Calculated properties

compound, space group, case, theory, remark, result, lab value
Pb2SeTe, R-3m, -, PBE0@PBE, -, calculated minimum vertical band gap 1.303 eV, "PbSe0.5Te0.5 (alloy, Fm-3m): band gap 0.3 eV (300 K, optical gap)"
trigonal GaAlNAs, "P3m1, no. 156", lattice fixed to that of GaAlNP, DFT (PBEsol), "doubtful: differences from other cells or methods may come from unequal k-meshes, smearings or other settings", lowest q = 0 optical phonon frequency ν_opt (minus sign if imaginary) 74.51 cm^-1, -
tetragonal HfSe2, "P4_2/nmc, no. 137", -, DFT (PBE), doubtful: the gap is so narrow that the bands may be crossed or inverted, calculated band gap 0.13 eV, "HfSe2 (CdI2-type layered hexagonal, P-3m1): band gap 1.22 eV (single crystal, 300 K, optical absorption)"
rhombohedral Au3TaSe3S, "R3m, no. 160", -, PBE0@PBE, -, calculated band gap 1.84 eV, -
rhombohedral SnC3Si, "R3m, no. 160", -, PET-MAD-S 1.6 (machine-learned potential), -, lowest q = 0 optical phonon frequency ν_opt (minus sign if imaginary) 76.00 cm^-1, -
orthorhombic Sn5C3Ge2, "Imm2, no. 44", -, PET-OMat-S (machine-learned potential), -, lowest q = 0 optical phonon frequency ν_opt (minus sign if imaginary) 33.08 cm^-1, -
tetragonal Mn2FeNi9, "P4/mmm, no. 123", -, WC, -, "near-Fermi-level density of states (DOS, window half-width ≈ 0.4 eV) 0.875 states/eV per atom; spin polarization near the Fermi level -18.33 %; maximum spin magnetic moment on a single atom 3.217 Bohr magnetons", -
cristobalite-like BPO4, -, -, r²SCAN+D4, -, calculated band gap 8.34 eV, -
KTaO3, Pm-3m, -, DFT-LDA, -, volume 12.4 Å³ per atom, "volume 12.69 Å³/atom (298 K, diffraction)"
omega-Ti, -, -, MEAM (force field), -, volume 17.5 Å³ per atom, Ti (P63/mmc): volume 17.64 Å³/atom (diffraction)
cubic TiGe, "Fm-3m, no. 225", -, DFT (PBE), -, volume 17.5 Å³ per atom, -
Sr2ZrTiO6, P4/mmm, -, DFT (PBEsol), -, volume 13.0 Å³ per atom, -
cubic SrTiO3, "Pm-3m, no. 221", +0.8% uniaxial deformation along [111], DFT (PBEsol), -, unit cell dimension a 3.898 Å; D_calc 5.143 g/cc; mean nearest-neighbour distance 2.109 Å; shortest O–X distance (X in the first shell) 1.949 Å; maximum first-shell bond length around oxygen 1.949 Å; mean transverse strain ε_trans -0.194 %, "unstrained SrTiO3 (Pm-3m): density 5.13 g/cm³ (synthetic); unstrained SrTiO3 (cubic perovskite, Pm-3m): a = 3.905 Å (bulk)"
hexagonal NbSSe, "P-6m2, no. 187", +1.5% uniaxial deformation along [0001], DFT-LDA, -, volume 19.4 Å³ per atom, -
Ti2P2As3I3, Cm, -, DFT (r2SCAN), doubtful: it includes the strain energy of another functional's geometry, formation energy -0.35 eV/atom, -
RbLaNiO3, Imm2, at 2 GPa, DFT (PBEsol), -, calculated band gap 0.26 eV, -
anhydrite (CaSO4), -, -, optB88-vdW, -, average electron effective mass 0.52 m₀, -
HfSnS4, P-4m2, at 1.5 GPa, DFT (PBEsol), -, "near-Fermi-level density of states (DOS, window half-width ≈ 0.2 eV) 0.105 states/eV per atom", -
rhombohedral LaLuAl2O6, "R32, no. 155", +2% uniaxial deformation along [0001], HSE06@PBE, -, calculated minimum vertical band gap 7.194 eV, -
orthorhombic SrPbRu2O6, "Amm2, no. 38", -, DFT (PBEsol), -, maximum first-shell bond length around ruthenium 2.043 Å, -
monoclinic Mg2GeSiO6, "Cc, no. 9", +3.6% uniaxial deformation along [010], DFT (r2SCAN), -, maximum first-shell bond length around silicon 1.656 Å; mean transverse strain ε_trans -0.921 %, -
Janus SnSSe, P3m1, -, PBE+D3(BJ), -, unit cell dimension a 3.754 Å; cell parameter along the c axis 5.912 Å; D_calc 5.287 g/cc; mean nearest-neighbour distance 2.643 Å, -
tetragonal BaSrZr2O6, "P4/mmm, no. 123", (001) plane strained biaxially by +1.5%, DFT (PBE), -, volume 15.2 Å³ per atom, -
trigonal InGaAlP3, "P3m1, no. 156", -, WC, -, average electron effective mass 0.11 m₀, -